Calculated properties

Crystal & Space group & lab value & Theory & Result \\
\hline
CeNi2Si2 & I4/mmm & volume 15.60 Å³/atom (diffraction) & r2SCAN & atomic volume 15.4 Å^3/atom \\
ordered Hg0.75Cd0.25Te & P-43m & - & HSEsol & calculated lowest direct bandgap 0.29 eV; mass per unit volume 7.48 g/cm^3; formation energy with respect to competing phases 2 meV/atom \\